Computed values

With DFT (PBE), we obtain for rock-salt CsCl [Fm-3m] a Poisson's ratio (Voigt–Reuss–Hill average) of 0.287, a polycrystalline longitudinal elastic wave velocity vl of 2.557 km s⁻¹, a vt (polycrystal) of 1.397 km s⁻¹ and an elastic-constant Debye temperature TD of 131.1 K. When CsCl (CsCl type, Pm-3m) is measured, the longitudinal speed of sound is 2.82 km/s (286 K, Hill average from single-crystal constants, ultrasonic pulse) and the transverse speed of sound is 1.594 km/s (286 K, Hill average from single-crystal constants, ultrasonic pulse). When CsCl (Pm-3m) is measured, the Poisson's ratio is 0.27 and the Debye temperature is 175 K (from measurements near half the Debye temperature).
With r2SCAN meta-GGA, we obtain for alpha-Sn [Fd-3m] a Poisson's ratio (Voigt–Reuss–Hill average) of 0.256, a theoretical Vickers hardness (Hv, empirical model) of 3.831 GPa, a polycrystalline longitudinal elastic wave velocity vl of 3.726 km s⁻¹, a vt (polycrystal) of 2.134 km s⁻¹ and an elastic-constant Debye temperature TD of 215.0 K. In the lab, it shows a Debye temperature of 210 K (gray). In the lab, Sn (I41/amd) shows a Vickers hardness of 5 kgf/mm² and a transverse speed of sound of 1.67 km/s (polycrystal, 295 K). In the lab, Sn (beta (white tin), I41/amd) shows a Poisson's ratio of 0.33. In the lab, Sn (phase not stated) shows a longitudinal speed of sound of 3.32 km/s (plate (bulk) velocity).
Calculations on zinc-blende BP [F-43m] with GFN1-xTB (tight binding) yield a Poisson's ratio (Voigt–Reuss–Hill average) of 0.175, a theoretical Vickers hardness (Hv, empirical model) of 20.38 GPa, a polycrystalline longitudinal elastic wave velocity vl of 10.88 km s⁻¹, a vt (polycrystal) of 6.824 km s⁻¹ and an elastic-constant Debye temperature TD of 978.0 K. As measured, it has a Poisson's ratio of 0.19, a Knoop hardness of 3200 kgf/mm² (sphalerite) and a Debye temperature of 985 K.
Calculations on cubic PbTiO3 [Pm-3m] with DFT (PBEsol) yield a Poisson's ratio (Voigt–Reuss–Hill average) of 0.278, a polycrystalline longitudinal elastic wave velocity vl of 6.208 km s⁻¹, a vt (polycrystal) of 3.440 km s⁻¹ and an elastic-constant Debye temperature TD of 497.6 K. In experiments on PbTiO3 (tetragonal perovskite, P4mm), the Poisson's ratio is 0.2. In experiments on PbTiO3 (P4mm), the Debye temperature is 337 K (polycrystal, calorimetric, specific heat).
With optB88-vdW, we obtain for cubic Mg2Ge a Poisson's ratio (Voigt–Reuss–Hill average) of 0.164, a polycrystalline longitudinal elastic wave velocity vl of 6.010 km s⁻¹, a vt (polycrystal) of 3.810 km s⁻¹ and an elastic-constant Debye temperature TD of 444.7 K. When Mg2Ge (Fm-3m) is measured, the Debye temperature is 492 K (single crystal, from elastic constants).
Calculations on Ca3AsBr3 [Pm-3m] with r2SCAN meta-GGA yield a Poisson's ratio (Voigt–Reuss–Hill average) of 0.227, a polycrystalline longitudinal elastic wave velocity vl of 4.561 km s⁻¹, a vt (polycrystal) of 2.709 km s⁻¹ and an elastic-constant Debye temperature TD of 288.1 K.
Calculations on zinc-blende InP [F-43m] with r2SCAN meta-GGA yield a Poisson's ratio (Voigt–Reuss–Hill average) of 0.280, a theoretical Vickers hardness (Hv, empirical model) of 5.261 GPa, a polycrystalline longitudinal elastic wave velocity vl of 4.926 km s⁻¹, a vt (polycrystal) of 2.722 km s⁻¹ and an elastic-constant Debye temperature TD of 305.8 K. Experimentally, it has a Poisson's ratio of 0.36, a microindentation hardness of 4.1 GPa, a longitudinal speed of sound of 4.99 km/s, a transverse speed of sound of 3.1 km/s and a Debye temperature of 322 K (calorimetric, low-temperature specific heat).
With r2SCAN meta-GGA, we obtain for body-centered cubic Tl a Poisson's ratio (Voigt–Reuss–Hill average) of 0.422, a polycrystalline longitudinal elastic wave velocity vl of 1.875 km s⁻¹, a vt (polycrystal) of 0.689 km s⁻¹ and an elastic-constant Debye temperature TD of 75.13 K. Experimentally, Tl (P63/mmc) has a longitudinal speed of sound of 1630 m/s (293 K) and a transverse speed of sound of 480 m/s, or 0.48 km/s. Experimentally, Tl (hcp, P63/mmc) has a Poisson's ratio of 0.454. Experimentally, Tl (phase not stated) has a Debye temperature of 93 K (calorimetric, non-cubic crystal, approximate average value, specific heat).
Calculations on rock-salt ScN with r2SCAN+SOC yield a Poisson's ratio (Voigt–Reuss–Hill average) of 0.189, a polycrystalline longitudinal elastic wave velocity vl of 10.15 km s⁻¹, a vt (polycrystal) of 6.286 km s⁻¹ and an elastic-constant Debye temperature TD of 915.7 K. Measurements on it find a Debye temperature of 721 K.
With r2SCAN+rVV10, we obtain for rock-salt ZrC [Fm-3m] a Poisson's ratio (Voigt–Reuss–Hill average) of 0.201, a polycrystalline longitudinal elastic wave velocity vl of 8.424 km s⁻¹, a vt (polycrystal) of 5.154 km s⁻¹ and an elastic-constant Debye temperature TD of 720.0 K. In experiments on it, the Poisson's ratio is 0.196, the longitudinal speed of sound is 8.24 km/s (298 K) and the Debye temperature is 587 K (diffraction).
Calculations on Ni3Si [Pm-3m] with DFT (PBEsol) yield a Poisson's ratio (Voigt–Reuss–Hill average) of 0.289, a polycrystalline longitudinal elastic wave velocity vl of 6.999 km s⁻¹, a vt (polycrystal) of 3.809 km s⁻¹ and an elastic-constant Debye temperature TD of 579.4 K.
With DFT-LDA, we obtain for CsCl-type CsAu [Pm-3m] a Poisson's ratio (Voigt–Reuss–Hill average) of 0.313, a polycrystalline longitudinal elastic wave velocity vl of 2.007 km s⁻¹, a vt (polycrystal) of 1.048 km s⁻¹ and an elastic-constant Debye temperature TD of 109.0 K. In the lab, it shows a Debye temperature of 72 K (CsCl type, 4.2 K, from recoil-free fraction relative to metallic Au, at 1 bar, 197Au Mössbauer spectroscopy).